DFT results

According to HSE06@PBE, a nanosheet of GaTeCl in Pnnm (number of layers: 1) has a calculated E$_{g}$^dir of 3.377 eV. At the HSE06@PBE level, a nanosheet of CdBiO$_{2}$Cl in P2$_{1}$/m (2 layers thick) shows a calculated E$_{g}$^dir of 4.108 eV. At the r2SCAN+rVV10 level, a (110)-oriented surface of galena (lead(II) sulfide) (10.4 Å slab) shows a calculated E$_{g}$^dir of 0.197 eV. In experiments on bulk PbS (rocksalt, Fm-3m), the smallest direct gap is 0.41 eV (300 K). At the HSE06+D3(BJ) level, a sheet of Sb2Se3 in Pnma (2 layers) shows a calculated E$_{g}$^dir of 1.373 eV. Experimentally, bulk Sb2Se3 (Pnma) has a smallest direct gap of 1.22 eV. According to HSE06@PBE, Ga$_{3}$InN$_{4}$ in Cm has a calculated E$_{g}$^dir of 1.949 eV. Measurements on In0.25Ga0.75N (alloy, wurtzite, P63mc) find a band gap of 2.71 eV (film, spectroscopic ellipsometry). At the MS2 level, the (10-10) surface of MgTe in P6422 (10.3 Å film) shows a calculated E$_{g}$^dir of 2.274 eV. As measured, bulk MgTe (F-43m) has a band gap of 3.5 eV (quoted in the Experimental column of Table 1). According to HSE, MgCd$_{2}$Te$_{3}$ in P3m1 has a calculated E$_{g}$^dir of 1.809 eV. According to r²SCAN, the (010) surface of PtGeO3 in Cc (5.9 Å film) has a calculated E$_{g}$^dir of 0.706 eV. At the GGA-PBE level, scheelite-type PWO(001) (6.1 Å slab) shows a calculated E$_{g}$^dir of 3.659 eV. Measurements on bulk PbWO4 (scheelite, I41/a) find a band gap of 3.9 eV. At the TPSS level, HfTiO4 in P21212 shows a calculated E$_{g}$^dir of 2.843 eV. At the r²SCAN level, InGaS$_{3}$ in Cm shows a calculated E$_{g}$^dir of 1.410 eV. In the lab, InGaS3 (P61) shows a band gap of 2.73 eV (imaging spectroscopic ellipsometry). At the HSE06@PBE level, a nanosheet of niobium oxide diiodide in C2 (2 layers thick) shows a calculated E$_{g}$^dir of 1.748 eV. According to HSE06@PBE, GaPSe$_{4}$(100) in I$\bar{4}$ (9.0 Å slab) has a calculated E$_{g}$^dir of 2.230 eV. At the HSEsol level, β-Si3N4 in P63/m shows a calculated E$_{g}$^dir of 5.904 eV. In the lab, Si3N4 (c (cubic), Fd-3m) shows a band gap of 4.8 eV. At the GGA-PBEsol level, lutetium niobate(001) in P2/c (7.8 Å slab) shows a calculated E$_{g}$^dir of 3.489 eV. According to HSE06@PBE, layered hexagonal aluminum nitride(11$\bar{2}$0) (6.6 Å slab) has a calculated E$_{g}$^dir of 3.224 eV. In the lab, AlN (F-43m) shows a smallest direct gap of 5.93 eV (film, spectroscopic ellipsometry). According to DFT-LDA, the (11-20) surface of ScGaO3 in R-3 (5.2 Å film) has a calculated E$_{g}$^dir of 2.776 eV. At the PBE+D3(BJ) level, a nanosheet of Bi$_{4}$SeS$_{5}$ in Pm (2 layers thick) shows a calculated E$_{g}$^dir of 0.626 eV. At the revTPSS level, wurtzite magnesium selenide(11$\bar{2}$0) (8.4 Å slab) shows a calculated E$_{g}$^dir of 3.214 eV. Measurements on bulk MgSe (zinc blende, F-43m) find a band gap of 4.05 eV (300 K). At the r2SCAN+rVV10 level, Hg$_{2}$ZnTe$_{3}$ in Imm2 (remark: doubtful: the gap is so narrow that the bands may be crossed or inverted) shows a calculated E$_{g}$^dir of 0.093 eV. According to HSE06@PBE, a nanosheet of indium monosulfide in R3m (4 layers thick) has a calculated E$_{g}$^dir of 1.683 eV. In the lab, bulk InS (orthorhombic, Pnnm) shows a smallest direct gap of 2.58 eV (single crystal, 10 K, optical absorption). At the GGA-PBE level, magnesium zirconate(11$\bar{2}$0) in R3c (10.7 Å slab) shows a calculated E$_{g}$^dir of 3.825 eV. According to HSE06@PBE, LiGaSSe(100) in Pmn2$_{1}$ (5.8 Å slab) has a calculated E$_{g}$^dir of 3.020 eV. At the GGA-PBEsol level, MgZn$_{3}$O$_{4}$(11$\bar{2}$0) in R3m (6.5 Å slab) shows a calculated E$_{g}$^dir of 1.664 eV. Experimentally, MgZn3O4 (alloy, P63mc) has a band gap of 3.83 eV (film, optical absorption).